sX-LDA predicts that LiCaGaF6 [P312] has a theoretical band gap of 9.17 eV.

DFT (LDA) predicts that a slab cut parallel to the (11-20) plane of BaAuGa2 (about 9 Å thick (on the ordered crystal's own axes)) has a theoretical band gap of 0.00 eV.

DFT-HSE06 predicts that Cd4ZnS4Se [R3m] has a theoretical band gap of 2.08 eV.

DFT-HSE06 predicts that ScNb2Si2 (100) [P4/mbm] (17.1 Å film) has a theoretical band gap of 0.00 eV.

DFT-r2SCAN gives Ga2SbP [Pmc21] a theoretical band gap of 0.50 eV.

r2SCAN+D3(BJ)-ATM predicts that BaMoSbO6 (11-20) [P312] (10.8 Å film) (remark: doubtful: the cells may differ in a second way, such as a distortion that only some of them made, so their differences needn't come from the stated change) has a theoretical band gap of 2.18 eV.

sX-LDA predicts that a slab cut parallel to the (110) plane of Ga2NP (about 9 Å thick (on the ordered crystal's own axes), with As for the outermost P) has a theoretical band gap of 1.85 eV.

PBEsol+DMFT predicts that Ni3AgAl4 (11-20) [R3m] (4.1 Å film) has a theoretical band gap of 0.00 eV.

DFT-HSE06 gives a slab cut parallel to the (010) plane of La2OS2 (about 8 Å thick (on the ordered crystal's own axes), with Te for the outermost S) a theoretical band gap of 1.34 eV.

DFT-PBEsol gives a (010) film of Sc2Ni2Zn (about 8 Å thick (on the ordered crystal's own axes), with Ir for the outermost Ni) a theoretical band gap of 0.00 eV.

DFT-PBEsol predicts that Mn5Ga6 (001) [Immm] (17.7 Å film) has a theoretical band gap of 0.00 eV.

DFT-PBEsol gives SrMgAgSn2 (100) [I-4m2] (9.2 Å film) a theoretical band gap of 0.00 eV.

DFT-HSE06 gives the (10-11) surface of BaMg2P2O8 [P-3] (4.0 Å film) a theoretical band gap of 5.74 eV.

In experiments on PtO2 (P-3m1), the band gap is 1.8 eV (nanostructure, quoted from Jin et al.). DFT-PBEsol gives pyrite-type PtO2 a theoretical band gap of 0.00 eV.

OFR2 predicts that AlGa7Ge4O20 [P2] has a theoretical band gap of 2.68 eV.

PBEsol+DMFT gives BiMnSe3 (010) [P21/m] (12.7 Å film) a theoretical band gap of 0.00 eV.

DFT-r2SCAN predicts that the (10-10) surface of Hf2CrB6 [P6/mmm] (13.8 Å film) has a theoretical band gap of 0.00 eV.

DFT-HSE06 predicts that a slab cut parallel to the (11-20) plane of LiSn3BiTe5 (about 9 Å thick (on the ordered crystal's own axes)) has a theoretical band gap of 0.90 eV.

DFT-PBEsol predicts that the (110) surface of Li2SiO3 [Cmc21] (14.0 Å film) has a theoretical band gap of 4.37 eV.

DFT-HSE06 predicts that the (001) surface of NiHfAs2 [Pnma] (13.0 Å film) has a theoretical band gap of 0.00 eV.

HSE06+D3(BJ) gives HfTe2 [R-3m] a theoretical band gap of 0.00 eV.

r2SCAN+SOC gives the (10-10) surface of CaZnPb [P63mc] (12.2 Å film) a theoretical band gap of 0.00 eV.

In the lab, bulk CoPS (pyrite-type derivative, tetragonal) shows a band gap of 0.4 eV (298 K). DFT-PBEsol predicts that CoPS (010) [P21/c] (10.7 Å film) (remark: doubtful: the gap is so narrow that the bands may be crossed or inverted) has a theoretical band gap of 0.11 eV.

DFT-PBEsol gives VCo4Ga3 [I4/mmm] a theoretical band gap of 0.00 eV.

N12-SX gives a slab cut parallel to the (10-10) plane of AlSiO3 (about 8 Å thick (on the ordered crystal's own axes), with Te for the outermost O) a theoretical band gap of 1.30 eV.

EV93 gives MgHg2Se3 (100) [Imm2] (6.5 Å film) a theoretical band gap of 1.51 eV.

DFT (LDA) gives Pt4Pd4Zn (110) [I4/mmm] (5.8 Å film) a theoretical band gap of 0.00 eV.

DFT-HSE06 gives D1a WNi4 (101) (11.9 Å film) a theoretical band gap of 0.00 eV.

r2SCAN+rVV10 predicts that MnSbSe2Br [Pnma] (remark: not the ground state) has a theoretical band gap of 1.06 eV.

HSE12s predicts that the (010) surface of Cu6Zn5Al [Cmmm] (18.9 Å film) has a theoretical band gap of 0.00 eV.

HISS predicts that RhPt4Al5 (101) [P4/m] (8.5 Å film) has a theoretical band gap of 0.00 eV.

DFT-HSE06 predicts that La3GeS2 (010) [Immm] (8.9 Å film) has a theoretical band gap of 0.00 eV.